Calculated properties

## Co3 Ga3 O8 (R3̄m, no. 166)
r2SCAN results
bulk modulus: 208 GPa

## Co1 Te5 (P3̄m1, no. 164)
r2SCAN+rVV10 results
bulk modulus: 39 GPa

## Ba1 Cs2 Sb1 (F4̄3m, no. 216)
r2SCAN results
bulk modulus: 15 GPa

## N6 Ti7 (R3̄, no. 148)
r2SCAN results
bulk modulus: 255 GPa

## TiWSi4 (F222)
r2SCAN results
bulk modulus: 181 GPa

## F2 Zr1 (P6₃/mmc, no. 194)
r2SCAN+rVV10 results
bulk modulus: 58 GPa

## hexagonal OsB
r2SCAN results
bulk modulus: 374 GPa
experiment: bulk modulus 431 GPa (powder)

## Rh2 Sc1 Te2 Tm1 (P4̄m2, no. 115)
r2SCAN+rVV10 results
bulk modulus: 121 GPa

## Ba1 Mg1 Ni2 O6 (R3̄, no. 148)
r2SCAN results
bulk modulus: 106 GPa

## LuRuSi3 (P2/m)
r2SCAN results
bulk modulus: 129 GPa

## In1 Nb6 Sb1 (Pm3̄, no. 200)
PBEsol results
bulk modulus: 175 GPa

## N5 Ti4 (I4/m, no. 87)
r2SCAN results
bulk modulus: 237 GPa